According to PET-OMat-S (machine-learned potential), RuCuAl4 (P4/mmm) has a single-crystal elastic constant C44 of 44.81 GPa, a Poisson's ratio (Voigt–Reuss–Hill average) of 0.291, a vL (polycrystal) of 6.188 km/s, a polycrystalline transverse sound velocity of 3.361 km/s and a θD from elastic constants of 435.7 K.
Experiment gives VN (Fm-3m) a C44 of 133 GPa (film, line-focus acoustic microscopy). At the revPBE level, rock-salt vanadium nitride (#225) (remark: doubtful: the cell's symmetry or starting geometry may have kept it from a lower structure) shows a single-crystal elastic constant C44 of 127.0 GPa.
At the Stillinger-Weber (force field) level, Hg₂CdSeTe₂ (#156) shows a single-crystal elastic constant C44 of 15.69 GPa, a Poisson's ratio (Voigt–Reuss–Hill average) of 0.329, a vL (polycrystal) of 3.048 km/s, a polycrystalline transverse sound velocity of 1.539 km/s and a θD from elastic constants of 162.1 K.
Measurements on Mg3Bi2 (P-3m1) find a longitudinal speed of sound of 3.12 km/s (polycrystal, resonant ultrasound spectroscopy), a transverse speed of sound of 1.522 km/s (polycrystal, resonant ultrasound spectroscopy) and a Debye temperature of 175 K (single crystal, calorimetric, T^3 term of low-temperature heat capacity). According to PBEsol, α-magnesium bismuthide has a single-crystal elastic constant C44 of 14.48 GPa, a Poisson's ratio (Voigt–Reuss–Hill average) of 0.325, a vL (polycrystal) of 3.224 km/s, a polycrystalline transverse sound velocity of 1.641 km/s and a θD from elastic constants of 181.2 K.
At the PBEsol level, HgCd₂SeTe₂ (#119) (remark: doubtful) shows a single-crystal elastic constant C44 of 19.55 GPa, a Poisson's ratio (Voigt–Reuss–Hill average) of 0.367, a vL (polycrystal) of 3.092 km/s, a polycrystalline transverse sound velocity of 1.417 km/s and a θD from elastic constants of 149.3 K.
Experiment gives Ta (Im-3m) a C44 of 82.5 GPa (bcc, 298 K), a Poisson's ratio of 0.342 (bcc, 298 K), a longitudinal speed of sound of 4159 m/s (293 K), a transverse speed of sound of 2.03 km/s and a Debye temperature of 230 K (calorimetric, low temperature). At the r2SCAN level, Ta (Im-3m) shows a single-crystal elastic constant C44 of 78.29 GPa, a Poisson's ratio (Voigt–Reuss–Hill average) of 0.352, a vL (polycrystal) of 4.212 km/s, a polycrystalline transverse sound velocity of 2.014 km/s and a θD from elastic constants of 256.9 K.
At the SevenNet-0+D3(BJ) (machine-learned potential) level, In4Se3S (P3m1) shows a single-crystal elastic constant C44 of 6.49 GPa.
According to SevenNet-0 (machine-learned potential), Cd₃SSeTe (#156) has a single-crystal elastic constant C44 of 10.22 GPa, a Poisson's ratio (Voigt–Reuss–Hill average) of 0.369, a vL (polycrystal) of 3.278 km/s, a polycrystalline transverse sound velocity of 1.492 km/s and a θD from elastic constants of 160.0 K.
In the lab, InN (P63mc) shows a Vickers hardness of 11.2 GPa and a Debye temperature of 660 K (298 K). In the lab, InN (P63mc) shows a C44 of 55 GPa (film, grazing-incidence inelastic x-ray scattering). At the PBE level, indium nitride (remark: doubtful) shows a single-crystal elastic constant C44 of 46.21 GPa, a Poisson's ratio (Voigt–Reuss–Hill average) of 0.315, an empirically estimated Vickers hardness of 7.895 GPa, a vL (polycrystal) of 5.379 km/s, a polycrystalline transverse sound velocity of 2.794 km/s and a θD from elastic constants of 369.7 K.
At the GFN1-xTB (tight binding) level, Ge₇Si (#156) shows a single-crystal elastic constant C44 of 29.13 GPa.
According to PET-OMat-S (machine-learned potential), Mg₆Cd₂S₅Se₃ (#156) has a single-crystal elastic constant C44 of 15.62 GPa.
According to MACE-MPA-0 (machine-learned potential), Sn2BiTaO6 (R-3) has a single-crystal elastic constant C44 of 47.18 GPa, a Poisson's ratio (Voigt–Reuss–Hill average) of 0.375, a vL (polycrystal) of 3.596 km/s, a polycrystalline transverse sound velocity of 1.606 km/s and a θD from elastic constants of 215.7 K.
At the PET-OMAD-S (machine-learned potential) level, Hf₂N₂S (#194) shows a single-crystal elastic constant C44 of 77.21 GPa, a Poisson's ratio (Voigt–Reuss–Hill average) of 0.310, a vL (polycrystal) of 5.263 km/s, a polycrystalline transverse sound velocity of 2.760 km/s and a θD from elastic constants of 382.3 K.
According to Stillinger-Weber (force field), HgCdSSe (#156) has a single-crystal elastic constant C44 of 25.37 GPa, a Poisson's ratio (Voigt–Reuss–Hill average) of 0.292, a vL (polycrystal) of 3.790 km/s, a polycrystalline transverse sound velocity of 2.053 km/s and a θD from elastic constants of 229.0 K.
At the PW91 level, HgCdSTe (#156) (remark: doubtful) shows a single-crystal elastic constant C44 of 9.66 GPa, a Poisson's ratio (Voigt–Reuss–Hill average) of 0.384, a vL (polycrystal) of 3.113 km/s, a polycrystalline transverse sound velocity of 1.350 km/s and a θD from elastic constants of 143.9 K.
At the SevenNet-l3i5 (machine-learned potential) level, ScY2AlO6 (R3) shows a single-crystal elastic constant C44 of 69.96 GPa, a Poisson's ratio (Voigt–Reuss–Hill average) of 0.309, a vL (polycrystal) of 7.330 km/s, a polycrystalline transverse sound velocity of 3.857 km/s and a θD from elastic constants of 553.9 K.